Calculations on Ag3PSe4 (space group Pmn21) with HLE17 yield a calculated smallest direct gap of 1.147 eV.
Calculations on In2NbVO8 (space group P2) (on the lattice of In2TaNbO8) with GGA-PBEsol yield a calculated smallest direct gap of 2.140 eV.
Calculations on Ba3SrPb2O8 (space group Amm2) with HSE yield a calculated smallest direct gap of 2.577 eV.
With mBEEF, we obtain for LiAgMoO4 (space group I-4) a calculated smallest direct gap of 3.473 eV.
Calculations on Ir4Sb4TeS3 (space group R3) with MS-B86bl yield a calculated smallest direct gap of 1.353 eV.
Calculations on ScAsO3 (space group R3m) with mTASK yield a calculated smallest direct gap of 6.045 eV.
With HSE06+D3, we obtain for C6Br4O6Ru2 (space group C2/m) a calculated smallest direct gap of 3.591 eV.
Calculations on C7H10O5 (space group P1) (external pressure of 2 GPa) with revPBE0 yield a calculated smallest direct gap of 7.458 eV.
Calculations on Zn3N2 (space group P-3m1) with HSE (remark: doubtful) yield a calculated smallest direct gap of 0.722 eV. Experimentally, Zn3N2 (anti-bixbyite, Ia-3) has an optical gap of 1.49 eV (direct; sputtered polycrystalline film with about 5 at.% oxygen, Tauc plot).
Calculations on Ga3AlSe3S (space group P3m1) (at 4.5 GPa) with HSE06+D3(BJ) yield a calculated smallest direct gap of 2.364 eV and a median energy of the optical transitions of 6.068 eV.
With DSH, we obtain for C7H4Cl2O (space group P2_1) (external pressure of 2 GPa) a calculated smallest direct gap of 4.740 eV.
With r²SCAN, we obtain for CuCoSnSe4 (space group Imma) a calculated smallest direct gap of 0.300 eV.
With MS-B86bl, we obtain for PbPtO4 (space group P2/m) (fixed SnPtO4 cell) a calculated smallest direct gap of 0.688 eV.
With GGA-PBEsol, we obtain for MgGeN2 (space group R-3m) a calculated smallest direct gap of 2.825 eV. As measured, MgGeN2 (Pna21) has a band gap of 4.28 eV (film, optical transmittance).
Calculations on C18Br2F10N2S2 (space group P2_1/c) with HSE06+D3 yield a calculated smallest direct gap of 3.217 eV.
Calculations on Ba2Cu2Cd2Te5 (space group C2/m) with r²SCAN yield a calculated smallest direct gap of 1.057 eV.
Calculations on MoS3 (space group Pnma) with B3LYP yield a calculated smallest direct gap of 2.314 eV.
With r²SCAN, we obtain for Mg2NF (space group Fd-3m) a calculated smallest direct gap of 1.400 eV.
With RS-DDH, we obtain for ZnHfN2 (space group I4_1/amd) a calculated smallest direct gap of 2.591 eV and a median energy of the optical transitions of 6.243 eV.
Calculations on PdS6Br2 (space group P-1) ([001] axis strained by +1%, remaining dimensions unchanged) with HSE yield a calculated smallest direct gap of 1.974 eV.
With GW (G0W0 from r2SCAN), we obtain for GeI3 (space group R-3) (+1.5% (10-10) biaxial strain) a calculated smallest direct gap of 4.090 eV.
Calculations on Mg3HgSe2Te2 (space group Amm2) with sX-LDA yield a calculated smallest direct gap of 1.384 eV and a median energy of the optical transitions of 5.562 eV.
Calculations on BiSc3O6 (space group R-3) (fixed YSc3O6 cell) with r2SCAN0 yield a calculated smallest direct gap of 5.071 eV and a median energy of the optical transitions of 9.351 eV.
Calculations on Ga2Al8P4Sb5As (space group C2) (+2% (001) biaxial strain) with HSE yield a calculated smallest direct gap of 1.277 eV, an energy relative to the unstrained cell of 6.420 meV/atom and a mean in-plane stress, positive in tension of 2.071 GPa.
With HSE06+D3, we obtain for SO2Cl2 (space group Fdd2) (external pressure of 2 GPa) a calculated smallest direct gap of 5.919 eV.
With evGW@r2SCAN, we obtain for C2H4N2S2 (space group P2_1/c) (external pressure of 4 GPa) a calculated smallest direct gap of 4.306 eV.
Calculations on Hg2Be2SeTe3 (space group P3m1) (+2.4% (10-10) biaxial strain, out-of-plane dimension fixed) with HSE yield a calculated smallest direct gap of 0.264 eV.
Calculations on C10H16N2O2 (space group P-1) (external pressure of 0.5 GPa) with LDA yield a calculated smallest direct gap of 3.011 eV.
With B3PW91, we obtain for HfPt2S6 (space group C2/m) a calculated smallest direct gap of 2.515 eV.
With SCAN, we obtain for AuTlCl4 (space group C2/m) (on the lattice of AuTlBr4) a calculated smallest direct gap of 1.940 eV.
Calculations on Zr2TiS4Se2 (space group P3m1) (+3% strain applied along the [11-20] axis) with HSE06+D3 yield a calculated smallest direct gap of 0.689 eV, an energy relative to the unstrained cell of 7.267 meV/atom and a uniaxial stress, positive in tension of 3.401 GPa.
Calculations on CaLaCuAsP (space group Cm) with HSEsol yield a calculated smallest direct gap of 1.400 eV.